Calculated properties

| Compound | Space group | System | experiment | Method | Remark | Result |
|---|---|---|---|---|---|---|
| lithium zinc phosphate | I-4 | - | - | DFT (PBEsol) | - | calculated band gap 4.22 eV |
| ordered SrMgPdSn0.5Ge1.5 | C2 | - | - | PET-OMat-S (machine-learned potential) | - | transverse speed of sound in a polycrystal 2.321 km/s; elastic Debye temperature 272.9 K |
| ordered MgSe0.125S0.125Te0.75 | Pm | +2% axial strain along [010] at fixed cross-section | - | HSE06 hybrid DFT | - | lowest optical phonon at the zone centre (negative if imaginary) 45.63 cm⁻¹ |
| SrLa | P-6m2 | lattice parameters set to CaLa values | - | DFT (PBEsol) | - | resistivity times mean free path, ρλ (in the basal plane) 15.27 10⁻¹⁶ Ω m²; resistivity times mean free path, ρλ (along c) 12.20 10⁻¹⁶ Ω m² |
| Na2Rh | Fm-3m | - | - | r2SCAN meta-GGA | - | energy of formation 0.80 eV/atom |
| Cr2InB2 | Cmmm | - | - | HSE06 hybrid DFT | - | energy of formation 0.28 eV/atom |
| magnesia | - | - | highest zone-centre phonon 396 cm⁻¹ (rocksalt, single crystal, 300 K, infrared spectroscopic ellipsometry) | r2SCAN meta-GGA | without LO-TO splitting | top optical phonon 399 cm-1 |
| Ta3MoSi2 | Cmmm | - | - | DFT (PBEsol) | - | energy of formation -0.27 eV/atom |
| 1T-vanadium diselenide | - | +2% axial strain along [0001] at fixed cross-section | - | HSE06+D3(BJ) | - | net moment 0.34 μB/atom |
| Cd2TiSe2S2 | Fmm2 | - | - | r2SCAN meta-GGA | without LO-TO splitting | top optical phonon 418 cm-1 |
| Mg3Be3Se4Te2 | P3m1 | - | - | HSE06 hybrid DFT | - | calculated band gap 2.13 eV |
| LaYAl2 | P4/mmm | - | - | DFT (PBEsol) | - | calculated band gap 0.00 eV |
| Ni2SnSb | R-3m | - | - | DFT-LDA | - | volume 16.9 Å³/atom |
| SiSn | R-3m | -1% uniaxial strain along [0001] | - | MACE-MPA-0 (machine-learned potential) | - | volume 27.0 Å³/atom |
| Ta2CuCS2 | P3m1 | - | - | PET-OMAD-S (machine-learned potential) | without LO-TO splitting | top optical phonon 631 cm-1 |
| K3TaSeTe3 | R3m | +1.6% uniaxial strain along [1-100] | - | MACE-MPA-0 (machine-learned potential) | without LO-TO splitting | top optical phonon 271 cm-1 |
| TaWGe2Si2 | C2/m | - | - | HISS | - | volume 14.5 Å³/atom |
| Na2Pd3O4 | Immm | +2% axial strain in the [001] direction | - | r2SCAN meta-GGA | - | calculated smallest direct gap 0.564 eV |
| Te2Se | R3m | under biaxial strain of +2.4% in the (0001) plane, other dimensions fixed | - | PET-OMAD-S+D3(BJ) (machine-learned potential) | - | energy relative to the unstrained cell 8.424 meV/atom; mean in-plane stress, positive in tension 2.018 GPa |
| discandium carbide | R-3m | lattice parameters set to Y2C values | - | MS2 | - | density of states within about 0.2 eV of the Fermi level 1.032 states/eV per atom; mean Fermi velocity 1.872 10⁵ m/s |
| ScTa2Ga4 | I4/mmm | - | - | MS2 | - | density of states within about 0.2 eV of the Fermi level 0.370 states/eV per atom |
| In6P2AsSb3 | P3m1 | - | - | r2SCAN meta-GGA | - | lowest optical phonon at the zone centre (negative if imaginary) 24.92 cm⁻¹ |
| LiNbIrTl | F-43m | - | - | BEEF-vdW | - | volume 16.7 Å³/atom |
| Cs4ZnP2 | R-3m | +0.8% biaxial strain in the (0001) plane | - | SevenNet-l3i5+D3(BJ) (machine-learned potential) | - | volume 44.2 Å³/atom |
| Cs2NaAlBr3F3 | Fmm2 | - | - | r2SCAN meta-GGA | - | mean electron mass 0.47 m_e |
| ordered CdS0.5Se0.5 | I41/amd | ε_biax = -1.5% in the (001) plane | - | HSE06 hybrid DFT | - | calculated band gap 0.58 eV |
| 2H-YCuO2 | P63/mmc | ε_biax = -0.8% in the (10-10) plane | unstrained YCuO2 (phase not stated): optical gap 3.5 eV | HSE06 hybrid DFT | - | calculated band gap 3.93 eV |
| Sr2PCl | R-3m | lattice parameters set to Ba2PCl values | - | GLLB-SC | doubtful | hole mass (harmonic mean over directions) 1.146 m_e |
| ordered Mg0.5Cd0.25Zn0.25O | Cm | ε_biax = -0.5% in the (001) plane | - | MACE-MPA-0+D3(BJ) (machine-learned potential) | - | energy relative to the unstrained cell 0.273 meV/atom; mean in-plane stress, positive in tension -0.672 GPa |
| Co2NbSi2 | I4/mmm | ε_biax = +2.4% in the (100) plane | - | r2SCAN meta-GGA | without LO-TO splitting | top optical phonon 520 cm-1 |
| Al3As2Sb | P3m1 | - | - | r2SCAN meta-GGA | without LO-TO splitting | top optical phonon 375 cm-1 |
| Sc2CF2 | P-3m1 | - | - | rVV10 | - | volume 12.6 Å³/atom |